When Be substituting for Zn in kesterite Cu2ZnGeS4 [I-4] (1 in 4) is calculated with HSE, the theoretical max. energy gap near EF is 2.060 eV and the theoretical highest occupied to lowest unoccupied eigenvalue gap is 2.060 eV. As measured, undoped Cu2ZnGeS4 (I-4) has a band gap of 2.25 eV (single crystal, spectroscopic ellipsometry at room temperature).

When an Al atom occupying a Zn lattice site (site 4 of 4) in cadmium zinc oxide (Cd3Zn4O7) [Cm, monoclinic] (1 of 8 replaced) is calculated with HSE, the theoretical max. energy gap near EF is 1.405 eV and the theoretical highest occupied to lowest unoccupied eigenvalue gap is 0.000 eV.

When a Zr atom occupying a Ta lattice site in magnesium tantalum nitride (Mg2TaN3) [C2/m, monoclinic] (1 of 6 replaced) is calculated with TM, the theoretical max. energy gap near EF is 1.355 eV and the theoretical highest occupied to lowest unoccupied eigenvalue gap is 0.000 eV.

When manganese tin oxide (Mn4SnO8) [C2/m, monoclinic] is calculated with LAK (remark: not the ground state), the theoretical max. energy gap near EF is 0.670 eV and the theoretical highest occupied to lowest unoccupied eigenvalue gap is 0.670 eV.

We ran HSE on barium zirconate [Imma, orthorhombic] (remark: doubtful) and found that its theoretical max. energy gap near EF is 4.712 eV and its theoretical highest occupied to lowest unoccupied eigenvalue gap is 4.712 eV. Experiment gives BaZrO3 (cubic perovskite, Pm-3m) a band gap of 4.8 eV (powder, UV-visible spectroscopy).

When Bi substituting for In in chalcopyrite CuInS2 [I-42d] (1 in 8) is calculated with HSE, the theoretical max. energy gap near EF is 1.208 eV and the theoretical highest occupied to lowest unoccupied eigenvalue gap is 1.208 eV. Experimentally, undoped CuInS2 (I-42d) has a band gap of 1.5 eV (optical absorption and thermoreflectance).

We ran GGA-PBEsol on Tl substituting for In (site 1 of 2) in RbAcIn2Br6 [R3] (1 in 6) and found that its theoretical max. energy gap near EF is 2.987 eV and its theoretical highest occupied to lowest unoccupied eigenvalue gap is 2.987 eV.

We ran DD-RSH-CAM on In3Ga3S2Se4 [P3m1] and found that its theoretical max. energy gap near EF is 1.561 eV and its theoretical highest occupied to lowest unoccupied eigenvalue gap is 1.561 eV.

We ran HSE on lithium barium phosphide (LiBaP) [P6_3/mmc, hexagonal] and found that its theoretical max. energy gap near EF is 1.701 eV and its theoretical highest occupied to lowest unoccupied eigenvalue gap is 1.701 eV.

When a Cl atom occupying an O lattice site (site 4 of 4) in Ba2ZnSi2O7 [C2/c, monoclinic] (1 of 14 replaced) is calculated with HSE, the theoretical max. energy gap near EF is 3.589 eV, the theoretical highest occupied to lowest unoccupied eigenvalue gap is 1.007 eV, the net spin magnetic moment per cell is 1 Bohr magnetons and the largest atomic spin magnetic moment is 0.115 Bohr magnetons.

When an Ag atom occupying a Mo lattice site in wolframite-type magnesium molybdate (12.5% Ag doping) is calculated with MS1, the theoretical max. energy gap near EF is 0.928 eV and the theoretical highest occupied to lowest unoccupied eigenvalue gap is 0.170 eV. Measurements on undoped MgMoO4 (C2/m) find a band gap of 4.97 eV (single crystal, optical absorption edge).

We ran LDA on a neutral O interstitial in CaPbSn2O6 [Amm2] (30-atom cell) and found that its theoretical max. energy gap near EF is 1.210 eV and its theoretical highest occupied to lowest unoccupied eigenvalue gap is 1.210 eV.

We ran vdW-DF3-opt2 on a Bi atom occupying a La lattice site in lanthanum orthoantimonate [C2/c, monoclinic] (1 of 8 replaced) and found that its theoretical max. energy gap near EF is 2.527 eV and its theoretical highest occupied to lowest unoccupied eigenvalue gap is 2.527 eV.

When a Sr atom occupying a Ca lattice site in CaMgVO4F [C2/c, monoclinic] (1 of 4 replaced) is calculated with HSE, the theoretical max. energy gap near EF is 5.611 eV and the theoretical highest occupied to lowest unoccupied eigenvalue gap is 5.611 eV.

When a Si atom occupying a P lattice site in Ag5PO4Se [P4/nmm, tetragonal] (1 of 4 replaced) is calculated with HSE, the theoretical max. energy gap near EF is 1.274 eV and the theoretical highest occupied to lowest unoccupied eigenvalue gap is 0.000 eV.

When a neutral Cd vacancy in BeCdSSe [P3m1] (36-atom cell) is calculated with mBEEF, the theoretical max. energy gap near EF is 1.832 eV and the theoretical highest occupied to lowest unoccupied eigenvalue gap is 0.000 eV.

We ran HSE on a sheet of PtSe2 and found that its theoretical max. energy gap near EF is 1.960 eV and its theoretical highest occupied to lowest unoccupied eigenvalue gap is 1.960 eV.

We ran HSE on a C atom occupying a Si lattice site in high-pressure clinoenstatite (magnesium metasilicate) [C2/c, monoclinic] (25% C doping) and found that its theoretical max. energy gap near EF is 6.367 eV and its theoretical highest occupied to lowest unoccupied eigenvalue gap is 6.367 eV. In experiments on undoped MgSiO3 (enstatite, Pbca), the band gap is 8.8 eV (300 K, normal-incidence specular reflectance).

We ran HSE on an In atom occupying a Mg lattice site in magnesium yttrium copper phosphide (MgYCuP2) [P3m1, trigonal] (1 of 9 replaced) and found that its theoretical max. energy gap near EF is 0.564 eV and its theoretical highest occupied to lowest unoccupied eigenvalue gap is 0.000 eV.

When Sb substituting for Hg (site 2 of 2) in CdHg3Se4 [Pmn21] (8.33% Sb) is calculated with HSE, the theoretical max. energy gap near EF is 0.657 eV and the theoretical highest occupied to lowest unoccupied eigenvalue gap is 0.000 eV.

We ran HLE17 on lithium titanium iridium silicide (LiTiIrSi) [F-43m, cubic] and found that its theoretical max. energy gap near EF is 1.039 eV and its theoretical highest occupied to lowest unoccupied eigenvalue gap is 1.039 eV.

We ran HSE on a neutral O vacancy (next to 2 Ni and 1 Te) in NiTeO4 [P-1] (36-atom cell) and found that its theoretical max. energy gap near EF is 2.827 eV, its theoretical highest occupied to lowest unoccupied eigenvalue gap is 2.827 eV, its net spin magnetic moment per cell is 0.000 Bohr magnetons and its largest atomic spin magnetic moment is 1.748 Bohr magnetons.

We ran GGA-PBEsol on a Pb atom occupying a Mg lattice site (site 1 of 2) in clinopyroxene magnesium metagermanate [C2/c, monoclinic] (25% Pb doping) and found that its theoretical max. energy gap near EF is 2.209 eV and its theoretical highest occupied to lowest unoccupied eigenvalue gap is 2.209 eV. As measured, undoped MgGeO3 (Pbca) has an optical gap of 5.68 eV (polycrystal, 295 K, diffuse reflectance).

When Sr2ZnO2I2 [C2/m, monoclinic] is calculated with r2SCAN+D3(BJ)-ATM, the theoretical max. energy gap near EF is 4.005 eV and the theoretical highest occupied to lowest unoccupied eigenvalue gap is 4.005 eV.

When a Nb atom occupying a Sn lattice site in ilmenite-type zinc metastannate (1 of 8 replaced) is calculated with HSE, the theoretical max. energy gap near EF is 3.290 eV and the theoretical highest occupied to lowest unoccupied eigenvalue gap is 0.000 eV. In experiments on undoped ZnSnO3 (R-3), the band gap is 3.7 eV (powder, optical absorption).

When a neutral La-on-Ba antisite in BaLaF5 [C2/c] (28-atom cell) is calculated with HSE03, the theoretical max. energy gap near EF is 7.066 eV, the theoretical highest occupied to lowest unoccupied eigenvalue gap is 1.628 eV, the net spin magnetic moment per cell is 1 Bohr magnetons and the largest atomic spin magnetic moment is 0.200 Bohr magnetons.

We ran HSE on a Zn atom occupying a Fe lattice site in iron(III) fluoride [I4_1/amd, tetragonal] (1 of 8 replaced) (remark: doubtful: the run may have ended in a false, metastable or unconverged electronic or spin state) and found that its theoretical max. energy gap near EF is 1.514 eV, its theoretical highest occupied to lowest unoccupied eigenvalue gap is 1.514 eV and its net spin magnetic moment per cell is 8 Bohr magnetons.

We ran HSE on In8PAs6Sb [Fmm2, orthorhombic] and found that its theoretical max. energy gap near EF is 0.375 eV and its theoretical highest occupied to lowest unoccupied eigenvalue gap is 0.375 eV.

When Ni substituting for Cd in CdCN2 [R-3m] (1 in 8) is calculated with HSEsol, the theoretical max. energy gap near EF is 3.221 eV, the theoretical highest occupied to lowest unoccupied eigenvalue gap is 3.221 eV, the net spin magnetic moment per cell is 2 Bohr magnetons and the largest atomic spin magnetic moment is 1.696 Bohr magnetons.

When Ca2Ni2OF11 [P1, triclinic] (widely separated impurity pair) is calculated with ωB97X, the theoretical max. energy gap near EF is 8.235 eV, the theoretical highest occupied to lowest unoccupied eigenvalue gap is 8.235 eV, the net spin magnetic moment per cell is 2 Bohr magnetons and the largest atomic spin magnetic moment is 0.961 Bohr magnetons.

We ran vdW-DF3-opt2 on the neutral Ar interstitial in lithium barium calcium phosphide (Li2BaCaP2) [P-3m1, trigonal] (54 atoms/cell) and found that its theoretical max. energy gap near EF is 0.689 eV and its theoretical highest occupied to lowest unoccupied eigenvalue gap is 0.689 eV.

When a Sr atom occupying a Ba lattice site (site 2 of 2) in Ba4NiSbO8 [P2/m, monoclinic] (1 of 8 replaced) is calculated with HSE (remark: doubtful), the theoretical max. energy gap near EF is 1.613 eV.